Formula; Space group; Case; expt.; Theory; Remark; Highest zone-center phonon frequency [cm⁻¹]
γ-InSe; -; under 4.5 GPa; InSe (gamma (layered), R3m) at ambient pressure: highest zone-centre phonon = 227 cm⁻¹ (Raman); PET-OMat-S+D3(BJ) (machine-learned potential); without LO-TO splitting; 241
AgF₃; P6₃22, no. 182; -; -; WC; without LO-TO splitting; 486
Co3Al; Fm-3m; -; -; rev-vdW-DF2; without LO-TO splitting; 353
In₃Ga₃SSe₅; Cm, no. 8; ε_biax = +1.5% in the (001) plane; -; r2SCAN+D3(BJ); without LO-TO splitting; 319
BiTeF; P6₃mc, no. 186; ε_biax = -1% in the (0001) plane; -; PBE0-1/3+SOC; without LO-TO splitting; 223
SnGe4; Imma; -; -; GFN1-xTB (tight binding); without LO-TO splitting; 237
BaSeI; Immm; -; -; DFT-r2SCAN; without LO-TO splitting; 279
GePb₅C₂; R3m, no. 160; -; -; PET-MAD-S 1.6 (machine-learned potential); without LO-TO splitting; 642
anti-ThCr2Si2-type Gd₂BiO₂; -; uniaxial strain ∥ [001]: +1%; -; MACE-MPA-0 (machine-learned potential); without LO-TO splitting; 499
CoNi₂IrAl₄; Pmmm, no. 47; -; -; DFT-HSE06; without LO-TO splitting; 441
Rb₂AgRhF₆; Fm-3m, no. 225; with the lattice vectors of Cs₂AgRhF₆; -; DFT-r2SCAN; without LO-TO splitting; 490
CsNbO₃; R3m, no. 160; with the lattice vectors of TlNbO₃; -; HSE12; without LO-TO splitting; 655
HfSn₂S₆; R-3, no. 148; under 0.5 GPa; -; optB88-vdW; without LO-TO splitting; 320
TaNb₃C₃; R3m, no. 160; -; -; MACE-MPA-0 (machine-learned potential); without LO-TO splitting; 622
Ga₂Al₂N₃P; P3m1, no. 156; -; -; DFT-r2SCAN; without LO-TO splitting; 743
Li5PS; P4/mmm; -; -; DFT-PBEsol; without LO-TO splitting; 484
FeGe₂; I4/mcm, no. 140; under 9 GPa; -; DFT-HSE06; "doubtful; without LO-TO splitting"; 336
CoNi₃Cu₂; P2/m, no. 10; -; -; DFT-r2SCAN; without LO-TO splitting; 291
Hg₄Zn₂S₃Se₃; P3m1, no. 156; -2.25% biaxial strain parallel to (0001), zero out-of-plane strain; -; DFT-r2SCAN; without LO-TO splitting; 335
InGa₄BAs₆; P3m1, no. 156; -; -; GFN1-xTB (tight binding); without LO-TO splitting; 592
Y₂ZnC; P6₃/mmc, no. 194; -; -; PET-OMat-S (machine-learned potential); without LO-TO splitting; 375
Hg₂Zn₃STe₄; R3m, no. 160; with the lattice vectors of Cd₂Zn₃STe₄; -; DFT-r2SCAN; "doubtful: differences from other cells or methods may come from unequal k-meshes, smearings or other settings; without LO-TO splitting"; 303
Ba3FeBi2O9; P-3m1; at 6 GPa; -; DFT-r2SCAN; without LO-TO splitting; 607
BaSrMg₄; F-43m, no. 216; -; -; DFT-PBEsol; without LO-TO splitting; 232